Within MS0, TlPF$_6$ (space group R-3m) is found to have a calculated lowest direct bandgap of 6.487 eV.
Within r²SCAN, ordered In$_{0.5}$Al$_{0.5}$N (space group R-3m) (under biaxial strain of +1.6% in the (11-20) plane, other dimensions fixed) is found to have a calculated lowest direct bandgap of 2.517 eV. Measurements on In0.5Al0.5N (alloy, wurtzite, P63mc) find an optical gap of 2.56 eV (film, sputtered on sapphire, degenerate n-type 10^20-10^21 cm-3, Burstein-Moss shifted).
Within HSE, GePbCSn (space group P-4m2) is found to have a calculated band gap of 0.00 eV.
Within GGA-PBEsol, chalcopyrite CdSiP$_2$ (under 1 GPa pressure) is found to have a wavenumber of the lowest-lying optical phonon at the Brillouin zone centre (negative if imaginary) of 61.55 cm-1, a directionally averaged lattice thermal conductivity κ$_L$ at room temperature of 11.95 W/(m·K), a lattice contribution to the thermal conductivity normal to the c axis at room temperature of 12.41 W/(m·K), a κ$_L$,c(300 K) of 11.03 W/(m·K) and a directionally averaged lattice thermal conductivity at room temperature without isotope scattering of 12.31 W/(m·K). Experiment gives CdSiP2 (I-42d) at ambient pressure a thermal conductivity of 13.6 W/(m K) (295 K). Experiment gives CdSiP2 (chalcopyrite, I-42d) at ambient pressure a thermal conductivity of 13.6 W/(m K) (single crystal).
PtNiS$_4$ (space group P2/m) was studied in HSE06+D3(BJ), where its calculated band gap equals 0.00 eV.
Hf$_3$PtSe$_8$ (space group P-3m1) (under biaxial strain of +1.6% in the (0001) plane, other dimensions fixed) was studied in r2SCAN+D3(BJ), where its wavenumber of the lowest-lying optical phonon at the Brillouin zone centre (negative if imaginary) equals 14.03 cm-1.
Within r²SCAN, fcc Au (uniaxial strain ε = +1.5% along [111]) (remark: doubtful: the k-mesh, or the interpolation on it, may be too coarse) is found to have an E(ε) − E(0) of -0.219 meV per atom and a longitudinal stress in uniaxial tension (+) or compression (−) of 0.504 GPa.
Within GGA-PBEsol, Li$_2$GeMoN$_4$ (space group I-4) (biaxial ε$_∥$ = -1%, (001) plane) (remark: without LO-TO splitting) is found to have an ω$_{max}$(Γ) of 913 cm-1.
Within GGA-PBEsol, Cd$_5$HgSe$_2$Te$_4$ (space group C2) (remark: doubtful: the gap is so narrow that the bands may be inverted) is found to have a direction-averaged hole mass m$_h$ (harmonic mean) of 0.076 mₑ.
Zn$_3$S$_2$Se (space group R3m) was studied in r²SCAN, where its formation energy from the elements equals -0.94 eV/atom.
Within HSE, ScPdNi$_4$ (space group F-43m) (uniaxial strain ε = +1.5% along [110]) is found to have a calculated band gap of 0.00 eV.
Within GAM, Cu$_2$ZnGeSe$_3$Te (space group Cm) is found to have a formation energy from the elements of -0.20 eV/atom.